Simulation summary

When In4B3P7 (Imm2, No. 44) is calculated with WC, the computed energy band gap is 0.4 eV.
When Cs2MnF5 (P4/mmm, No. 123) is calculated with DFT-PBEsol (remark: not the ground state), the maximum atom-resolved spin moment is 3.642 Bohr magnetons, the MCA energy (positive for easy-axis anisotropy) is 0.130 meV/atom, the E_MCA/V (easy axis positive) is 0.986 MJ/m³ and the M_orb for the most magnetic atomic species is -0.032 Bohr magnetons.
When SrO (Pm-3m, No. 221) (at 10 GPa) is calculated with PBEsol+D3 (remark: doubtful), the directional harmonic mean hole mass ⟨1/m_h*⟩⁻¹ is 0.639 m0.
We ran MACE-MPA-0+D3(BJ) (machine-learned potential) on LiAuH2S2 (Pm, No. 6) (at 9 GPa) and found that its atomic volume is 12 Å³ per atom.
We ran DFT-HSE06 on AuAg2In2 (I4mm, No. 107) and found that its atomic volume is 20 Å³ per atom.
We ran DFT-PBEsol on ordered Ge0.3Si0.7 (Cm, No. 8) (on the lattice of Sn3Si7) (remark: doubtful) and found that its effective mass of electrons is 0.17 m0.
In experiments on FeBr3 (R-3) at ambient pressure, the ordered moment is 4.9 μB (single crystal, for Fe, 4.8 K, single-crystal neutron diffraction). When FeBr3 (R-3, No. 148) (at 2 GPa) is calculated with r2SCAN+rVV10+SOC, the maximum atom-resolved spin moment is 3.858 Bohr magnetons and the max. abs. orbital moment on a single atom is 0.063 Bohr magnetons.
When MgMnZn2N (P4/mmm) is calculated with MACE-MPA-0 (machine-learned potential) (remark: not the ground state), the lowest optical phonon frequency at Γ (imaginary shown as negative) is -54.45 1/cm.
When WZnGa2 (I-4m2, No. 119) is calculated with DFT (LDA), the atomic volume is 14 Å³ per atom.
We ran DFT-PBEsol on WIr2Co (I4/mmm, No. 139) and found that its lowest optical phonon frequency at Γ (imaginary shown as negative) is 136.4 1/cm.
We ran DFT-HSE06 on NiAuCu3In (P3m1, No. 156) and found that its atomic volume is 14 Å³ per atom.
We ran DFT-HSE06 on BaLa2O4 (Cmcm, No. 63) (+1.5% uniaxial strain along [100]) and found that its computed energy band gap is 3.9 eV.